{"formula": "LiCdPO4", "sg": "#82", "case": "under biaxial strain of +0.8% in the (110) plane", "xc": "MACE-MPA-0 (machine-learned potential)", "volume [Å³/atom]": 14, "measured": "unstrained LiCdPO4 (Pna21): volume 11.54 Å³/atom (diffraction)"}
{"formula": "dhcp Al", "sg": "P63/mmc", "xc": "LDA", "volume [Å³/atom]": 16, "measured": "Al (Fm-3m): volume 16.41 Å³/atom (diffraction)"}
{"formula": "Ba6SnPbO2", "sg": "#225", "xc": "PBE", "remark": "doubtful", "volume [Å³/atom]": 34}
{"formula": "RbMgNiF6", "sg": "#74", "xc": "PBE+U", "volume [Å³/atom]": 15}
{"formula": "InGaAl5As7", "sg": "#8", "case": "+1% axial strain in the [010] direction", "xc": "PET-OMat-S (machine-learned potential)", "volume [Å³/atom]": 24}
{"formula": "bct In", "case": "under 1 GPa pressure", "xc": "r²SCAN", "volume [Å³/atom]": 26, "measured": "In (I4/mmm) at ambient pressure: volume 26.02 Å³/atom (diffraction)"}
{"formula": "NbCo2Al", "sg": "#123", "xc": "PBEsol", "volume [Å³/atom]": 12}
{"formula": "GaAl2P3", "sg": "#119", "xc": "LDA", "volume [Å³/atom]": 20}
{"formula": "GeSb2SeTe3", "sg": "Imm2", "xc": "r²SCAN", "volume [Å³/atom]": 32}
{"formula": "Ta2TiVC4", "sg": "#12", "xc": "PBEsol", "volume [Å³/atom]": 10}
{"formula": "Sn3GeSi2N8", "sg": "Pm", "xc": "SevenNet-0 (machine-learned potential)", "volume [Å³/atom]": 14}
{"formula": "HfSe2", "sg": "#205", "xc": "LDA", "volume [Å³/atom]": 23}
{"formula": "Ni6BGa2", "sg": "#189", "xc": "MACE-MPA-0 (machine-learned potential)", "volume [Å³/atom]": 11}
{"formula": "WAsI", "sg": "#187", "xc": "LDA", "volume [Å³/atom]": 20}
{"formula": "TiRu3Al6", "sg": "#38", "case": "under 5 GPa pressure", "xc": "PBEsol", "volume [Å³/atom]": 14}
{"formula": "Al4GaP4Sb", "sg": "#8", "case": "under biaxial strain of -3% in the (001) plane", "xc": "PET-OMAD-S (machine-learned potential)", "volume [Å³/atom]": 21}